Formula & Symmetry & Method & Cell volume per atom [Å3/atom] & lab value \\
\hline
LaNiC2 & Amm2 & r²SCAN+D4 & 13.8 & - \\
LiZnP & F-43m & optB86b-vdW & 15.6 & volume 16.08 Å³/atom (diffraction) \\
YNiGe3 & Cmmm & r²SCAN+D4 & 17.7 & - \\
LiI (lithium iodide) & Fm$\bar{3}$m, cubic & RPBE & 29.0 & volume 27.00 Å³/atom (diffraction) \\
Cd$_4$P$_2$I$_3$ & Pbca, orthorhombic & r²SCAN-L & 29.7 & volume 28.83 Å³/atom (diffraction) \\
CaZnOS (calcium zinc oxysulfide) & P6$_3$mc, hexagonal & r²SCAN+D4 & 17.1 & - \\
PbCu2O2 & C2/c & r²SCAN0 & 15.1 & volume 15.08 Å³/atom (diffraction) \\
NaSb & P2$_1$/c, monoclinic & rev-vdW-DF2 & 29.6 & volume 29.80 Å³/atom (diffraction) \\
K3Ta2AsS11 & Cc & HSEsol & 24.6 & volume 24.22 Å³/atom (100 K, diffraction) \\
TiB & Pnma & vdW-DF-cx & 10.5 & volume 10.67 Å³/atom (diffraction) \\
D03 Fe3Ga & Fm-3m & MS2 & 11.6 & Fe3Ga (Pm-3m): volume 12.45 Å³/atom (diffraction) \\
Hf2Au & I4/mmm & PET-MAD (a learned potential that was trained on r²SCAN), at its own relaxed structure and not DFT's & 20.2 & volume 20.19 Å³/atom (diffraction) \\